In the lab, MoTe2 (P63/mmc) shows a volume of 24.96 Å³/atom (diffraction). At the rVV10 level, hexagonal MoTe2 shows a volume per atom of 26.7 Å³ per atom.
According to HSE06, Li3CuBr6 [R3] has a calculated band gap of 0.84 eV.
According to r2SCAN, tetragonal AlAgCo2 [P4/mmm] has a net spin moment of 0.69 μB/atom.
At the PBEsol level, tetragonal CoMn2Si [I4/mmm] (remark: doubtful) shows a formation energy from the elements of -0.41 eV atom⁻¹.
According to LDA, tetragonal VPtGeSi [P4mm] has a formation energy from the elements of -0.34 eV atom⁻¹.
According to SevenNet-l3i5 (machine-learned potential), ZnSnO3 [R32] (remark: without LO-TO splitting) has a highest phonon wavenumber at q = 0 (without LO–TO splitting) of 621 cm-1.
According to r2SCAN-L, cubic ZnNi4U [F-43m] has a volume per atom of 13.3 Å³ per atom.
According to PET-OMAD-S (machine-learned potential), rhombohedral ordered In0.625Ga0.375As0.625Sb0.375 [R3m] has a formation energy from the elements of -0.12 eV atom⁻¹.
According to PBEsol, Pd2Ge3 [P63/mmc] has a volume per atom of 17.3 Å³ per atom.
According to rev-vdW-DF2, trigonal NbZr2Hf2S10 [P3m1] has a formation energy from the elements of -1.59 eV atom⁻¹.
At the PBEsol level, tetragonal Cu2AlYO2Se2 [P4mm] shows a volume per atom of 14.8 Å³ per atom.
In experiments on TiNiLa2O6 (P21/c), the ordered moment is 2.05 μB (for Ni, 1.5 K, neutron powder diffraction). At the HSE06 level, rhombohedral TiNiLa2O6 [R-3] (remark: not the ground state) shows a max. atomic spin moment ms of 1.734 Bohr magnetons.
At the HISS level, tetragonal FeLuNO [P4/mmm] (parallel (FM) spin order) (remark: doubtful) shows a calculated band gap of 1.40 eV.
At the BEEF-vdW level, cubic MnPbNaH6 [F-43m] (remark: without LO-TO splitting) shows a highest phonon wavenumber at q = 0 (without LO–TO splitting) of 1650 cm-1.
According to HSE06, rhombohedral AlGa3BN5 [R3m] has a calculated band gap of 3.85 eV.
At the TASK level, TiSHCl [R3m] shows a hole conductivity effective mass (directional harmonic mean) of 1.016 m_0 and a median optical excitation energy of 4.902 eV.